According to HSEsol, a W-for-Y substitution (W_{Y}) (site 2 of 2) in cubic yttria [Ia-3, No. 206] (site fraction 1/16) has a calculated widest gap near the Fermi level of 3.471 eV, a calculated gap between filled and empty levels of 1.746 eV and a net spin moment of the cell of 3 μB. As measured, undoped Y2O3 (cubic, Ia-3) has a band gap of 5.6 eV.
At the HSE06 level, a neutral Sb-on-Al antisite defect (Sb_{Al}) (next to 2 P and 2 Sb) in Al5PSb4 [Imm2, No. 44] (cell size N_atoms = 70) shows a calculated widest gap near the Fermi level of 1.403 eV and a calculated gap between filled and empty levels of 1.403 eV.
At the PBEsol level, a neutral Sb-on-P antisite defect (Sb_{P}) in GaB4P4Sb [I-4, No. 82] (cell size N_atoms = 30) shows a calculated widest gap near the Fermi level of 0.820 eV and a calculated gap between filled and empty levels of 0.820 eV.
At the r²SCAN level, the neutral In vacancy (V_{In}) (site 3 of 4) in In2AlPAs2 [P3m1, No. 156] (cell size N_atoms = 48) shows a calculated widest gap near the Fermi level of 0.635 eV.
At the HSE06 level, SrGeF6 (strontium hexafluorogermanate) [R-3, No. 148] shows a calculated widest gap near the Fermi level of 8.708 eV and a calculated gap between filled and empty levels of 8.708 eV.
According to PBEsol, a neutral Na interstitial in NaN3 [R-3m] (32-atom cell) (remark: doubtful: the moment doesn't fit the electron count, so bands are partly filled on this k-mesh) has a calculated widest gap near the Fermi level of 2.701 eV and a calculated gap between filled and empty levels of 0.000 eV.
At the sX-LDA level, a Cu-for-As substitution (Cu_{As}) in CdAs2 (cadmium diarsenide) [I4122, No. 98] (site fraction 1/16) shows a calculated widest gap near the Fermi level of 0.683 eV and a calculated gap between filled and empty levels of 0.683 eV. Experimentally, undoped CdAs2 (I4122) has a band gap of 0.99 eV (300 K, optical absorption).
At the B3LYP level, a S-for-Br substitution (S_{Br}) (site 1 of 3) in NaGaBr4 (sodium tetrabromogallate) [Pnma, No. 62] (site fraction 1/16) shows a calculated widest gap near the Fermi level of 2.302 eV, a calculated gap between filled and empty levels of 2.290 eV, a net spin moment of the cell of 1 μB and a largest spin moment on one atom of 0.541 μB.
According to GW (G₀W₀@r²SCAN), the neutral Sn vacancy (V_{Sn}) (site 2 of 2) in MgSn2O5 [Cmc21, No. 36] (cell size N_atoms = 32) has a calculated widest gap near the Fermi level of 3.784 eV and a calculated gap between filled and empty levels of 3.784 eV.
At the HSE06 level, a neutral Se vacancy (site 2 of 3) in Y4Se5Te [C2/m] (30-atom cell) shows a calculated widest gap near the Fermi level of 1.317 eV and a calculated gap between filled and empty levels of 0.000 eV.
At the optPBE-vdW level, SiGe [Pnnm, No. 58] shows a calculated widest gap near the Fermi level of 0.666 eV and a calculated gap between filled and empty levels of 0.666 eV. Experiment gives Si0.5Ge0.5 (alloy, amorphous) an optical gap of 1.45 eV (film, hydrogenated a-Si,Ge:H, about 50 at.% Ge, glow discharge, Tauc plot).
At the HSE06 level, Na6WP4 [P63mc, No. 186] shows a calculated widest gap near the Fermi level of 1.889 eV and a calculated gap between filled and empty levels of 1.889 eV.
According to PBE0, a neutral Te-on-Se antisite in K3NbSe2Te2 [Fmm2] (32-atom cell) has a calculated widest gap near the Fermi level of 2.566 eV and a calculated gap between filled and empty levels of 2.566 eV.
At the EV93 level, the neutral P vacancy (V_{P}) (next to 4 Al) in GaAl3P4 [Amm2, No. 38] (cell size N_atoms = 32) shows a calculated widest gap near the Fermi level of 1.031 eV and a calculated gap between filled and empty levels of 0.234 eV.
At the evGW0@r²SCAN level, a neutral As-on-In antisite defect (As_{In}) (site 2 of 2) in In2Al2PAs3 [P3m1, No. 156] (cell size N_atoms = 32) shows a calculated widest gap near the Fermi level of 0.634 eV and a calculated gap between filled and empty levels of 0.634 eV.
At the LDA level, a S-for-Te substitution (S_{Te}) in a sheet of ScTeI (site fraction 1/12) shows a calculated widest gap near the Fermi level of 0.813 eV and a calculated gap between filled and empty levels of 0.813 eV.
According to HSE06, Pt substituting for Ag in AgAlO2 [P63/mmc] (1 in 8) has a calculated widest gap near the Fermi level of 0.891 eV, a net spin moment of the cell of 1 μB and a largest spin moment on one atom of 0.295 μB. Measurements on undoped AgAlO2 (orthorhombic β, Pna21) find a band gap of 2.95 eV.
According to HSE06, the neutral O vacancy (V_{O}) (5-fold site) in Sr2HfPtO6 [C2/m, No. 12] (cell size N_atoms = 30) has a calculated widest gap near the Fermi level of 3.345 eV and a calculated gap between filled and empty levels of 3.345 eV.
At the HSE06 level, an Al-for-Zn substitution (Al_{Zn}) (next to 4 S) in Zn4S3Te [P-4m2, No. 115] (site fraction 1/16) shows a calculated widest gap near the Fermi level of 1.783 eV and a calculated gap between filled and empty levels of 0.000 eV.
According to HSE06+D3(BJ), a S-for-Se substitution (S_{Se}) in Sb2Se2Te [R-3m, No. 166] (site fraction 1/14) has a calculated widest gap near the Fermi level of 0.770 eV and a calculated gap between filled and empty levels of 0.770 eV.
At the DD-PBE0+SOC level, trirutile zinc tantalate shows a calculated widest gap near the Fermi level of 4.781 eV and a calculated gap between filled and empty levels of 4.781 eV. Experimentally, ZnTa2O6 (Pbcn) has a band gap of 4.36 eV.
According to HSE06, Ga4Al3As7 [Imm2] has a calculated widest gap near the Fermi level of 1.806 eV and a calculated gap between filled and empty levels of 1.806 eV.
At the DD-r²SCANH level, a neutral interstitial Li atom (Li_{i}) in ScAuO3 [Cmmm, No. 65] (cell size N_atoms = 30) shows a calculated widest gap near the Fermi level of 2.238 eV, a calculated gap between filled and empty levels of 2.238 eV, a net spin moment of the cell of 1 μB and a largest spin moment on one atom of 0.541 μB.
At the MS-B86bl level, Se substituting for Cl (1-fold site) in PtTeCl2 [P21/m] (1 in 16) shows a calculated widest gap near the Fermi level of 0.971 eV and a calculated gap between filled and empty levels of 0.000 eV.